Computed values

tetragonal ReCrF₆ [I4/mmm, no. 139] by r2SCAN+U → density 4.43 g/cm³
trigonal U₂SrO₆ [P3₁12, no. 151] by r2SCAN (remark: the magnetic order is undecided) → magnetic moment 0.22 μB per atom
rhombohedral ordered Cs₀.₅Rb₀.₅H [R3̄m, no. 166] by r2SCAN+rVV10 → formation energy -0.28 eV per atom
monoclinic Al₂Ni₂O₅ [C2/m, no. 12] by r2SCAN+U → formation energy -2.41 eV per atom
monoclinic InBiTl₂O₄ [C2/c, no. 15] by r2SCAN → formation energy -1.21 eV per atom
monoclinic FeCuLiF₆ [Pc, no. 7] by r2SCAN → density 4.06 g/cm³, energy above competing phases 7 meV/atom, cohesive energy 4.19 eV/atom
orthorhombic Cr₂CuTe₃Br [Ima2, no. 46] by r2SCAN+rVV10 → magnetic moment 0.86 μB per atom
rhombohedral TiCdLu₂O₆ [R3, no. 146] by r2SCAN → magnetic moment 0.00 μB per atom
cubic Sb₄Si₃O₁₂ [P4̄3m, no. 215] by PBE → formation energy -1.89 eV per atom
monoclinic AlBO₃ (aluminum orthoborate) [P2₁/c, no. 14] by r2SCAN → volume 9.3 Å³ per atom; vs measured: AlBO3 (R-3c): volume 7.91 Å³/atom (diffraction)
monoclinic CoB₂O₃F₂ [Cm, no. 8] by r2SCAN+rVV10 → volume 9.6 Å³ per atom
LiTl2CuTe2 [Pmn21] by r2SCAN+rVV10 → formation energy -0.44 eV per atom